First-principles data

Calculations on ZnZr3 (space group P63/mmc) with DFT-PBEsol yield a volume of 19.8 Å³/atom.

As measured, FePt (P4/mmm) has a volume of 13.80 Å³/atom (diffraction). With DFT-PBEsol, we obtain for L10 FePt (space group P4/mmm) a volume of 13.4 Å³/atom.

Calculations on AuGaSSe (space group P63mc) with r2SCAN+D3(BJ)-ATM yield a volume of 23.0 Å³/atom.

Experiment gives TaCo2 (Fd-3m) a volume of 12.59 Å³/atom (diffraction). Calculations on C15 TaCo2 with DFT (LDA) yield a volume of 11.9 Å³/atom.

Calculations on Ba2TiSnO6 (space group Fm-3m) (at a pressure of 3 GPa) with hybrid DFT (HSE06) yield a volume of 13.1 Å³/atom.

Experimentally, unstrained NiSi (Pnma) has a volume of 12.15 Å³/atom (diffraction). Calculations on MnP-type NiSi (space group Pnma) (+1.5% axial strain in the [010] direction) with SOGGA yield a volume of 11.7 Å³/atom.

In experiments on unstrained Cs3Bi2Br9 (P-3m1), the volume is 38.79 Å³/atom (diffraction). With hybrid DFT (HSE06), we obtain for Cs3Bi2Br9 (space group P-3m1) (-1.5% (0001) biaxial strain) a volume of 40.4 Å³/atom.

Calculations on Mg4HgSe2Te3 (space group Imm2) with hybrid DFT (HSE06) yield a volume of 30.9 Å³/atom.

Calculations on ordered In0.5Ga0.25Al0.25Sb (space group Cm) with DFT (r2SCAN) yield a volume of 32.1 Å³/atom.

Calculations on TiSn3O8 (space group Immm) with DFT (r2SCAN) yield a volume of 11.7 Å³/atom.

With hybrid DFT (HSE06), we obtain for Li2TlAsI6 (space group R-3) a volume of 38.3 Å³/atom.

With DFT (r2SCAN), we obtain for Cr2Ni3AuPd2 (space group Fmmm) a volume of 13.4 Å³/atom.